{"formula": "fcc osmium", "xc": "r²SCAN", "cell volume per atom [A^3/atom]": 14.1, "expt.": "Os (P63/mmc): volume = 13.98 Å³/atom (diffraction)"}
{"formula": "orthorhombic LaMg₆In₆", "sg": "Immm, #71", "xc": "r²SCAN", "cell volume per atom [A^3/atom]": 24.0}
{"formula": "LaSc(BO3)2", "sg": "R-3", "xc": "HSE06", "cell volume per atom [A^3/atom]": 11.8}
{"formula": "orthorhombic Ba₂InO", "sg": "Cmcm, #63", "xc": "rev-vdW-DF2", "cell volume per atom [A^3/atom]": 28.6}
{"formula": "monoclinic lead cobalt tungstate (Pb₂CoWO₆)", "sg": "C2/m, #12", "xc": "r2SCAN+U", "cell volume per atom [A^3/atom]": 12.8}
{"formula": "CrPS3", "sg": "C2/m", "xc": "r2SCAN+rVV10", "cell volume per atom [A^3/atom]": 19.1}
{"formula": "tetragonal Ta₄FeGa", "sg": "P4/mcc, #124", "xc": "r²SCAN", "cell volume per atom [A^3/atom]": 16.4}
{"formula": "HfTe4", "sg": "P4/mcc", "xc": "r²SCAN", "cell volume per atom [A^3/atom]": 32.4}
{"formula": "YRu3B2", "sg": "P6/mmm", "xc": "r²SCAN", "cell volume per atom [A^3/atom]": 13.1, "expt.": "volume = 13.13 Å³/atom (diffraction)"}
{"formula": "orthorhombic Sr₃Au", "sg": "Cmcm, #63", "xc": "r²SCAN", "cell volume per atom [A^3/atom]": 41.5}
{"formula": "monoclinic zirconium molybdate", "sg": "C2/c, #15", "xc": "r2SCAN+rVV10", "cell volume per atom [A^3/atom]": 12.9, "expt.": "volume = 13.00 Å³/atom (diffraction)"}
{"formula": "monoclinic calcium gallate (CaGa₂O₄)", "sg": "P2₁/m, #11", "xc": "r²SCAN", "cell volume per atom [A^3/atom]": 11.3, "expt.": "CaGa2O4 (P21/c): volume = 13.29 Å³/atom (diffraction)"}